Calculated properties

cubic Ni7Mo (Fm-3m, #225) (under biaxial strain of -4.5% in the (001) plane) was studied in MACE-MPA-0 (machine-learned potential), where its V/N equals 11.0 Å³/atom.

Within MACE-MPA-0 (machine-learned potential), tetragonal ordered Mg0.5Cd0.5Se (P4/mmm, #123) is found to have a V/N of 22.5 Å³/atom.

Within r²SCAN+D3(BJ)-ATM, monoclinic C2H8FN4O4P (Cc, #9) (under 1.5 GPa pressure) is found to have a V/N of 8.5 Å³/atom. As measured, C2H8FN4O4P (Cc) at ambient pressure has a volume of 9.40 Å³/atom (120 K, diffraction).

monoclinic CaSr2Br6 (C2/m, #12) ([001] axis strained uniaxially by +0.75%) was studied in r²SCAN0, where its calculated bandgap equals 6.50 eV.

Within r2SCAN, SrMg2Cu2 (I4/mmm) is found to have a single-crystal elastic constant C33 of 73.79 GPa, a single-crystal elastic constant C44 of 22.93 GPa, a ν_VRH of 0.312, a longitudinal acoustic velocity (polycrystalline average) of 4.290 km s⁻¹, a transverse elastic wave velocity in the polycrystal of 2.240 km s⁻¹ and a Debye temperature from elastic constants of 266.3 K.

tetragonal Ta8Si (I4/mmm, #139) was studied in LDA, where its formation energy per atom equals -0.09 eV atom⁻¹.

tetragonal InBa5 (P4/mmm, #123) was studied in optPBE-vdW, where its DOS within ~0.2 eV of E_F equals 1.542 states/eV per atom.

In2NBi (P3m1) was studied in SevenNet-l3i5 (machine-learned potential), where its formation energy per atom equals 0.17 eV atom⁻¹.

hexagonal CoAuO2 (P63/mmc, #194) was studied in MS-PBEl, where its V/N equals 11.1 Å³/atom.

Sn2GeCdSe4 (Pm) was studied in r²SCAN0, where its calculated minimum direct energy gap equals 0.229 eV.

Within BEEF-vdW, orthorhombic PdAg3La2 (Pmm2, #25) is found to have a DOS within ~0.2 eV of E_F of 0.819 states/eV per atom.

cubic Al2NiRh (Fm-3m, #225) was studied in PBEsol, where its V/N equals 12.6 Å³/atom.

Within HSE06, rhombohedral CoBaSe2O8 (R-3, #148) (moments aligned in the same direction) is found to have a largest atomic spin magnetic moment of 2.728 μ_B.

Within r2SCAN, tetragonal Al3Cu2Ni2 (I4mm, #107) is found to have a ρ_calc of 6.401 g cm⁻³, an average nearest-neighbour interatomic distance of 2.478 Å, a lattice parameter a of 2.921 Å, a unit-cell parameter c of 19.79 Å and a mean distance between the nickel site and the 8 closest atoms of 2.475 Å.

TlSe-type InGaSe2 (I4/mcm) (+2.4% biaxial strain in the (001) plane) was studied in r2SCAN, where its ε_⊥ (normal to the (001) plane) equals -0.837 %.

Within CAM-B3LYP, wolframite indium tantalate (P2/c, #13) (under biaxial strain of +1% in the (001) plane) is found to have a calculated bandgap of 8.42 eV.

monoclinic TbHO2 (P21/m, #11) was studied in PBEsol, where its largest atomic spin magnetic moment equals 5.833 μ_B. In experiments on it, the ordered moment is 8.02 μB (for Tb, at 4.2 K, by neutron diffraction, on a powder).

CO2 (P42/mnm) (at 2 GPa) was studied in PBEsol+D3, where its average electron effective mass equals 1.08 m0.

HfZrMoSe6 (P312) was studied in OFR2, where its total magnetic moment per atom equals 0.22 μ_B/atom.

tetragonal NiSrGe3 (I4mm, #107) was studied in r²SCAN-L, where its DOS within ~0.2 eV of E_F equals 0.362 states/eV per atom.

Within HSE06, monoclinic La2Ba2O5 (P21/c, #14) is found to have an onset of the high-absorption region (α ≥ 10/μm) of 5.798 eV, a spectral reflectance at 589 nm of 11.55 %, a refractive index at 589 nm of 2.029, an Im(ñ) at 589 nm of 0.000, a refractive index at 193 nm of 2.823 and an Im(ñ) at 193 nm of 0.555.

orthorhombic Bi3GaSe2Te4 (Imm2, #44) was studied in PET-MAD-S 1.6 (machine-learned potential), where its V/N equals 30.5 Å³/atom.

monoclinic C4H11NO2 (P21/c, #14) was studied in DD-r²SCANH, where its calculated bandgap equals 9.18 eV.

Within PBEsol, hexagonal NaK2P (P63/mmc, #194) is found to have a hole effective mass (harmonic mean over directions) of 0.959 m0, a Hill shear modulus of 12.00 GPa, a polycrystalline Young's modulus (Hill) of 29.77 GPa, a single-crystal elastic constant C11 of 38.94 GPa and a single-crystal elastic constant C12 of 12.89 GPa.

Within PBEsol, tetragonal AgMg2BaSi (I4mm, #107) (under biaxial strain of +2% in the (001) plane) is found to have an E(ε) − E(0) of 4.017 meV/atom and an average in-plane normal stress (+ tensile, − compressive) of 1.367 GPa.

Within WC, Ti3TaSn2 (P-3m1) is found to have a DOS within ~0.2 eV of E_F of 0.771 states/eV per atom.

Within LDA, tetragonal Na3SeO4F (I4/mcm, #140) is found to have an average electron effective mass of 0.61 m0.

Within HSE06, Pb2STe (Fddd) (I-4m2 order) is found to have a V/N of 30.8 Å³/atom.

hexagonal GaCoFe (P63/mmc, #194) was studied in LDA, where its total magnetic moment per atom equals 1.05 μ_B/atom.

tetragonal PbGaPt2Ca (P4/nmm, #129) (under biaxial strain of -1.6% in the (001) plane) was studied in PBEsol (remark: doubtful), where its E(ε) − E(0) equals 2.891 meV/atom.

Within HSE06, hexagonal Cu2PtY3Mg3 (P-62m, #189) (under 4 GPa pressure) is found to have a calculated bandgap of 0.00 eV.

Within HSE06+D3(BJ), Hf3SnS7Se (P3m1) is found to have a calculated bandgap of 1.25 eV.